First-principles data

| crystal | symmetry | system | method | remark | result | measured |
|---|---|---|---|---|---|---|
| Al2Se3 | Pna21, no. 33 | uniaxial strain ε = -0.8% along [100] | evGW0@r²SCAN | - | computed smallest direct gap 2.164 eV | unstrained Al2Se3 (defect wurtzite, P63mc): band gap = 3.1 eV (300 K) |
| ScSb3Se4Te2 | Cm, no. 8 | uniaxial strain ε = -2% along [010] | DFT (LDA) | - | computed smallest direct gap 0.537 eV | - |
| LaFAt2 | R3m, no. 160 | - | DSH | - | computed smallest direct gap 3.745 eV | - |
| KLaHfTiO6 | F-43m, no. 216 | - | DFT (LDA) | - | computed smallest direct gap 2.350 eV | - |
| Cd4MgSTe4 | R3m | - | GW (G0W0 from r²SCAN) | - | computed smallest direct gap 1.339 eV | - |
| NF | P-1, no. 2 | - | hybrid DFT (HSE06) | - | computed smallest direct gap 6.181 eV | - |
| AuCuBr6 | R-3 | - | GAM | doubtful: the gap is so narrow that the bands may be crossed or inverted | computed smallest direct gap 0.038 eV | - |
| Bi8O8Te3S | P4/mmm | - | DFT (r2SCAN) | doubtful: the gap is so narrow that the bands may be crossed or inverted | computed smallest direct gap 1.016 eV | - |
| Pb6Mg4Se4TeS5 | Pm, no. 6 | - | hybrid DFT (HSE06) | - | computed smallest direct gap 1.013 eV | - |
| W3MoS8 | Imm2, no. 44 | - | HSEsol | - | computed smallest direct gap 2.071 eV | Mo0.25W0.75S2 (alloy, P63/mmc): optical gap = 1.9 eV (1 layer, reflectance contrast at room temperature) |
| K2OsO2F4 | C2/m, no. 12 | - | DFT (PBEsol) | - | computed smallest direct gap 1.233 eV | - |
| CH7In3O | P-1, no. 2 | - | DFT (LDA) | - | computed smallest direct gap 1.550 eV | - |
| C3S8 | P-1, no. 2 | under 1 GPa pressure | HSE06+D3 | - | computed smallest direct gap 2.648 eV; hole mass (harmonic mean over directions) 1.399 m_e | - |
| monoclinic HfO2 | - | (001)-plane biaxial strain: -2.25%, cell clamped out of plane | GW (G0W0 from PBE) | - | computed smallest direct gap 5.810 eV | unstrained HfO2 (monoclinic, P21/c): smallest direct gap = 5.61 eV (powder, 300 K, diffuse reflectance) |
| LaVSe4 | I41/a, no. 88 | - | MS2 | - | computed smallest direct gap 0.636 eV | - |
| La2Mo4O15 | P21/c, no. 14 | +0.5% (001) biaxial strain | r²SCAN0+SOC | - | computed smallest direct gap 5.749 eV | - |
| alpha-V2O5 | Pmmn, no. 59 | +1.5% [001]/[010] shear strain | DD-RSH-CAM | - | computed smallest direct gap 4.612 eV | unstrained V2O5 (Pmmn): smallest direct gap = 2.3 eV (powder, diffuse reflectance) |
| Ge7SSe5Te | R3m | - | WC | - | computed smallest direct gap 0.534 eV | - |
| hexagonal Ga2S3 | P61 | - | hybrid DFT (HSE06) | - | computed smallest direct gap 2.972 eV | Ga2S3 (Cc): band gap = 3.2 eV |
| SnInScTe4 | - | 2D slab | DFT (r2SCAN) | doubtful: the gap is so narrow that the bands may be crossed or inverted | computed smallest direct gap 0.886 eV | - |
| Ca5Bi2O2 | P4/mmm, no. 123 | - | PBEsol+D3 | - | computed smallest direct gap 0.585 eV | - |
| Cd2Mg2Se3Te | P3m1, no. 156 | - | DFT (PBEsol) | - | computed smallest direct gap 0.540 eV | - |
| Al5Ga3N8 | C222 | +0.75% uniaxial strain along [100] | mBJ | - | computed smallest direct gap 3.730 eV | - |
| RuIn3 | P42/mnm, no. 136 | - | hybrid DFT (HSE06) | - | computed smallest direct gap 1.111 eV; hole mass (harmonic mean over directions) 0.304 m_e | - |